DFT results

r²SCAN gives Lu₂O₇Pb₄ (space group P4̄2m) a formation energy from the elements of -2.13 eV per atom. r²SCAN gives Ir₂LuSb₂V (space group I4̄2d) a Debye sound velocity of 2.68 km s⁻¹, a max. P-wave velocity VP over all directions of 4.62 km s⁻¹, a slowest speed of sound in any crystal direction of 2.36 km s⁻¹, a longitudinal acoustic impedance of the polycrystalline aggregate of 53.3 MRayl and a minimum lattice thermal conductivity at room temperature (Cahill model) of 0.65 W/(m K). HSE06 gives BrOY (space group P4/nmm) a theoretical electronic band gap of 5.77 eV. r2SCAN+rVV10 gives CdI (space group P6₃/mmc) a formation energy from the elements of -0.48 eV per atom. Boltzmann equation in the hybrid HSE06 predicts that La₂O₄Sr (space group Fd3̄m) has a wave-like tunneling fraction of κL at room temperature from the Boltzmann transport equation with HSE06 of 4.54 %, a HSE06 Boltzmann-transport lattice thermal conductivity anisotropy (highest/lowest direction) at room temperature of 1.00, a smallest eigenvalue of κ_lat (HSE06, phonon BTE, T = 300 K) of 7.82 W/(m K), a HSE06-BTE average phonon linewidth normalized by frequency at room temperature of 2.87 % and an average lattice thermal conductivity at room temperature (HSE06) of 7.8 W/(m K). HSE06+D3 gives Au₂CdSiTe₄ (space group I4̄2m) a theoretical smallest direct band-gap energy Eg,dir of 0.53 eV, a theoretical Eg^SOC of 0.32 eV, a volumetric mass density of 7.40 g/cm³ and a formation energy with respect to competing phases of 62 meV/atom. r2SCAN+U gives NpO₆W (space group P4) a theoretical electronic band gap of 1.69 eV. r²SCAN gives AlGa₂Lu (space group Cmcm) a net magnetic moment μ of 0.00 μB per atom. r²SCAN gives BK₃Se₃ (space group P6₃/m) a volumetric mass density of 2.59 g/cm³, a formation energy with respect to competing phases of 45 meV/atom and a cohesive energy per atom of 3.37 eV per atom. r²SCAN gives the (010) LaPt₂Sr₇ surface (space group C2/m) a γ_surf of 0.34 J/m^2. r2SCAN+U gives CrGeMoO₆ (space group P4₂nm) a volumetric mass density of 5.76 g/cm³ and a formation energy with respect to competing phases of 3 meV/atom. r²SCAN gives F₁₇K₃Pb₅Th (space group P1) a formation energy from the elements of -3.04 eV per atom. Boltzmann equation in PET-MAD, on a structure that the potential relaxed and DFT didn't predicts that O₂PtZn (space group P4₂/mmc) (temperature: 300) has an off-diagonal fraction κOD/κL at room temperature (phonon Boltzmann transport, MLFF) of 0.74 %, a 4-phonon scattering normalised by total scattering for heat-transporting modes at room temperature (phonon Boltzmann equation, MLFF) of 8.5 %, a MLIP-BTE mean free path Λ50 at 50% thermal conductivity accumulation at room temperature of 62.8 nm, a κL along a at room temperature (MLIP, BTE) of 37.59 W/(m K), a MLIP-based phonon thermal conductivity in the b direction at room temperature from Boltzmann transport theory of 37.59 W/(m K) and a MLIP-based BTE lattice thermal conductivity along c at room temperature of 15.47 W/(m K). r2SCAN+rVV10 gives SSe₉ (space group P3₁21) a net magnetic moment μ of 0.00 μB per atom. HSE06+D3 gives CuHgISe (space group Pmma) a formation energy from the elements of -0.27 eV per atom. r²SCAN gives Al₅LaMg₇ (space group Imm2) a formation energy from the elements of -0.13 eV per atom. Boltzmann equation in r2SCAN+rVV10 gives emplectite (BiCuS₂) (temperature: 300) an average lattice thermal conductivity at room temperature from the Boltzmann transport equation with r2SCAN of 3.09 W/(m K), a lowest directional κL at room temperature (r2SCAN, phonon BTE) of 1.83 W/(m K), a κph anisotropy ratio (max/min, 300 K, r2SCAN-BTE) of 2.40, an average relative linewidth ⟨Γ/ω⟩ at room temperature from the r2SCAN phonon Boltzmann equation of 3.71 % and a coherence fraction κC/(κP + κC) at room temperature from r2SCAN BTE calculations of 3.37 %. As measured, BiCuS2 (Pnma) has a thermal conductivity of 0.5 W/(m K) (300 K). r²SCAN gives La₄NdO₃ (space group P6₃/mmc) a modulus of rigidity of 32 GPa and a Young's modulus of 82 GPa. r2SCANh gives BiLaSrTe (space group P4/mmm) a net magnetic moment μ of 0.00 μB per atom. Boltzmann equation in r2SCAN predicts that As₅Sn₂ (space group C2/m) (temperature: 300) has an average lattice thermal conductivity at room temperature from the Boltzmann transport equation with r2SCAN of 7.61 W/(m K), a smallest principal value of the lattice thermal conductivity tensor at room temperature calculated with the r²SCAN functional of 2.16 W/(m K), a lattice thermal conductivity anisotropy κ_max/κ_min at room temperature (r2SCAN) of 7.9, a mode-averaged phonon linewidth normalized by frequency at room temperature with the r2SCAN meta-GGA of 0.6 % and a coherence fraction κC/(κP + κC) at room temperature from r2SCAN BTE calculations of 0.97 %. r²SCAN gives Ta6C3N (space group R3) a formation energy from the elements of -0.76 eV per atom. r2SCAN+rVV10 gives Br₂ClSc (space group Immm) a volumetric mass density of 3.57 g/cm³, a formation energy with respect to competing phases of 43 meV/atom and a cohesive energy per atom of 4.22 eV per atom. r2SCANh predicts that BCuO₂ delafossite has an average volume per atom of 7.5 Å3/atom. r2SCAN+rVV10 predicts that the (112̄3) CClF₃ surface (space group R3m) has a γ_surf of 0.09 J/m^2.